DFT results

crystal & symmetry & case & method & remark & result & experiment \\
\hline
wurtzite indium(III) antimonide & - & +3.38% shear deformation between [11-20] and [0001] & r²SCAN+D3(BJ) & - & total energy per atom referenced to zero strain 2.186 meV per atom; shear stress σ_s 0.599 GPa & - \\
hexagonal W3Se4 & P63/m & - & vdW-DF-cx & doubtful: the average over energy may be far from the value at the Fermi level itself, and can even change the other way & density of states within about 0.4 eV of the Fermi energy 0.592 states/eV per atom & - \\
orthorhombic FePdB2 & Imma & non-spin-polarized & DFT (LDA) & doubtful: it includes the strain energy of another functional's geometry & ΔE relative to the FM-initialized calculation 9.65 meV per Fe atom & - \\
Ag2CuSnTe4 & Fmm2 & - & PET-OMat-S (machine-learned potential) & - & atomic volume 32 Å3/atom & - \\
hexagonal manganese monogermanide (MnGe) & P6/mmm & - & DFT-PBEsol & - & atomic volume 14 Å3/atom & - \\
tetragonal HgCdTe2 & P-4m2 & - & DFT-r2SCAN & - & arithmetic mean of the Voigt and Reuss shear moduli 13.89 GPa; aggregate Young's modulus Y (VRH) 37.37 GPa; second-order elastic constant C11 63.18 GPa; second-order elastic constant C12 23.15 GPa; second-order elastic constant C13 34.82 GPa & - \\
monoclinic C4H10Cl2N10Zn & C2/c & biaxially strained by +3.6% in the (001) plane, cell otherwise fixed & ωB97X & - & computed VBM–CBM gap 10.4 eV & - \\
hexagonal xenon (Xe) & P63/mmc & - & HSEsol & - & computed VBM–CBM gap 7.3 eV & Xe (Fm-3m): band gap = 9.28 eV (experimental value quoted from Haensel et al.) \\
rhombohedral Mg2OsGa3 & R-3m & - & DFT-r2SCAN & - & atomic volume 16 Å3/atom & - \\
ilmenite-type LN & - & +2.25% uniaxial deformation along [1-100], cell otherwise fixed & DFT-HSE06 & doubtful & electron band mass 2.20 m_e & - \\
C18H16N2S4 & P-1 & - & HSE06+D3 & - & computed lowest direct band-gap energy E_dir 1.605 eV & - \\
monoclinic Cu2CdGeSeS3 & Cm & Cm ordered phase, 50% dissimilar pairs & DFT-HSE06 & - & atomic volume 21 Å3/atom & - \\